Calculated properties

Sr2GeI2 (C2/m) by r2SCAN → formation enthalpy -1.4 eV atom⁻¹
epsilon-Fe2O3 by r²SCAN+U → formation enthalpy -1.7 eV atom⁻¹ [lab value: formation enthalpy = -797.9 kJ/mol (acid solution calorimetry)]